DFT-PBEsol predicts that Cs2NaIrCl6 (space group Fm-3m) (+1.6% uniaxial strain along [110], other dimensions held) has a calculated band gap of 1.44 eV.
EV93 gives RbAcSe2 (space group P63/mmc) (on the lattice of RbAcTe2) a mean electronic relative permittivity of 4.148, a long-wavelength refractive index (mean over directions) of 2.037 and a birefringence (extraordinary less ordinary index) of -0.238.
SG4 predicts that YAlSi (space group P-62m) has a formation energy of -0.66 eV per atom.
DFT-PBEsol gives Ta2VCu (space group P42/mmc) a magnetic moment of 0.17 μB per atom.
mTASK predicts that SrCdH2O2F2 (space group Pm) (on the lattice of CaCdH2O2F2) has a calculated smallest direct gap of 6.133 eV.
r2SCAN+SOC predicts that Hf2VMo2 (space group R-3m) has a density of states within about 0.2 eV of the Fermi level of 1.011 states/eV per atom.
r2SCAN+D3(BJ) gives Ca2Ga3Ge (space group Cm) a volume of 20.7 Å³ per atom.
DFT-r2SCAN predicts that Ir3In2Al (space group P4/mmm) (+1.2% biaxial strain in the (001) plane) (remark: without LO-TO splitting) has a highest zone-center phonon of 355 cm⁻¹.
r2SCAN+rVV10 gives Cs4AuCuAs2 (space group C2/m) a volume of 34.4 Å³ per atom.
sX-LDA predicts that β-tellurium trioxide (at 2 GPa) has a calculated band gap of 2.88 eV. Experiment gives TeO3 (R-3c) at ambient pressure a band gap of 3.1 eV (reanalysis of a published diffuse reflectance spectrum).
WC gives Y2ScInN4 (space group Cmmm) (+2.4% biaxial strain in the (001) plane, other dimensions held) a calculated band gap of 0.69 eV.
DFT-PBEsol gives SrNiCuGa (space group R3m) a density of states within about 0.2 eV of the Fermi level of 0.533 states/eV per atom and a mean Fermi velocity of 5.532 10⁵ m/s.
DFT-PBEsol gives Al6BP7 (space group R3m) a formation energy of -0.43 eV per atom.
DFT-PBEsol predicts that Al7P4As3 (space group R3m) has a volume of 21.4 Å³ per atom.
PBEsol+SOC predicts that Bi3GaO (space group Pm-3m) has a density of states within about 0.2 eV of the Fermi level of 0.432 states/eV per atom.
rVV10 predicts that Nb4Te5S3 (space group Cm) has a bulk modulus of 35 GPa.
r2SCANh predicts that Al6As5Sb (space group P-4m2) (at 3 GPa) has a calculated band gap of 1.80 eV.
DFT-PBEsol gives MgTl2SnS4 (space group I-42m) an electron effective mass of 0.34 electron masses.
DFT-PBEsol predicts that Pb2CdS2Se (space group P-3m1) (at 1 GPa) has a lowest optical phonon at the zone centre (negative if imaginary) of 52.40 cm⁻¹, a mean lattice thermal conductivity at 300 K of 1.170 W/(m K), a lattice thermal conductivity across the c axis at 300 K of 1.093 W/(m K), a lattice thermal conductivity along the c axis at 300 K of 1.323 W/(m K) and a mean lattice thermal conductivity at 300 K with a single isotope of each element of 1.171 W/(m K).
LDA+U gives RbFeO6Cl (space group P312) a calculated band gap of 1.50 eV.
SevenNet-0 (machine-learned potential) predicts that LaIrAl3 (space group I4mm) (remark: doubtful: it relaxed to a cell whose proportions differ from the given one's by over 8%) has a bulk modulus of 105 GPa.
DFT-r2SCAN predicts that monoclinic hafnium dioxide (+3% shear strain between [100] and [010]) has a static dielectric constant of 17.9. In experiments on unstrained HfO2 (monoclinic, P21/c), the static permittivity is 17.
BEEF-vdW predicts that MnFe2Co (space group R-3m) has a density of states within about 0.2 eV of the Fermi level of 1.234 states/eV per atom, a mean Fermi velocity of 2.338 10⁵ m/s, a spin polarisation near the Fermi level of -3.02 % and a largest spin moment on one atom of 2.625 μB.
DFT-PBEsol predicts that LiLa2CuO2S2 (space group P-4m2) (+1.6% biaxial strain in the (100) plane, other dimensions held) has an energy relative to the unstrained cell of 4.908 meV/atom and a mean in-plane stress, positive in tension of 2.873 GPa.